Simulation summary

According to GLLB-SC, orthorhombic ordered W₀.₂₅Mo₀.₇₅Se₂ in Pmm2, #25 (-0.75% biaxial strain in the (010) plane) has a calculated minimum direct band gap of 1.611 eV.
According to GGA-PBEsol, orthorhombic ZnMgSiO₄ in I2₁2₁2₁, #24 (+4.5% shear strain between [010] and [100]) (remark: doubtful) has a harmonic mean of the directional hole effective masses of 2.977 m_0.
At the GGA-PBEsol level, hexagonal MoTiN₂ in P6̄, #174 shows an a of 5.060 Å, a lattice constant c of 5.530 Å, a ρ of 6.982 g cm⁻³, a mean nearest-neighbour distance of 2.007 Å, a min. Mo–1NN distance of 1.966 Å and a d_max from Mo to its first coordination shell of 2.093 Å.
At the r²SCAN level, L12 InLa₃ (+2% biaxial strain in the (110) plane, other dimensions held) shows a N(E) within ~0.2 eV of E_F of 1.414 states/eV per atom, an E_strain of 7.248 meV atom⁻¹ and a ⟨σ_∥⟩ (tension positive) of 1.678 GPa.
According to r²SCAN, orthorhombic ZnGeN₂ has a ρ of 6.074 g cm⁻³, a mean nearest-neighbour distance of 1.898 Å, an a of 5.447 Å, a cell parameter along the b axis of 6.425 Å, a lattice constant c of 5.188 Å and a shortest Zn–X distance (X any atom) of 2.026 Å. Experimentally, it has a = 5.467, b = 6.446, c = 5.191 Å (powder XRD, on the paper's own axes).
At the r²SCAN+D3(BJ) level, monoclinic ReMo₂TaS₈ in P2/m, #10 (at 4.5 GPa) shows a N(E) within ~0.4 eV of E_F of 0.482 states/eV per atom.
According to MACE-MPA-0 (machine-learned potential), orthorhombic InB₇P₈ in Imm2, #44 (remark: doubtful: it includes the strain energy of another functional's geometry) has an E_form of 0.36 eV atom⁻¹.
At the rVV10 level, triclinic CuH₄CoO₄ in P1̄, #2 (-0.8% uniaxial strain along [100]) shows a volume of 8.3 Å³/atom.
According to GGA-PBE, trigonal ordered Cd₀.₁₂₅Zn₀.₈₇₅S in P3m1, #156 (+5.4% shear strain between [0001] and [1-100]) has a static dielectric constant κ of 9.6.
According to GGA-PBE, rock salt NbN (remark: without LO-TO splitting) has a top zone-centre optical mode of 384 cm^-1.
At the HSE06@PBE level, NaNO2 in Imm2 shows a calculated minimum direct band gap of 4.605 eV. In experiments on NaNO2 (Imm2), the optical gap is 3.14 eV (single crystal, 298 K, approximate, optical absorption edge).
According to RPBE, orthorhombic PbGe₉ in Imm2, #44 has a volume of 26.4 Å³/atom.